DFT results

## HgCl₂ [#62], +1.5% biaxial strain in the (100) plane
r2SCAN+D3(BJ) results
mean atomic volume: 27.3 A^3/atom
measured: unstrained HgCl2 (Pnma): volume 27.37 Å³/atom (diffraction)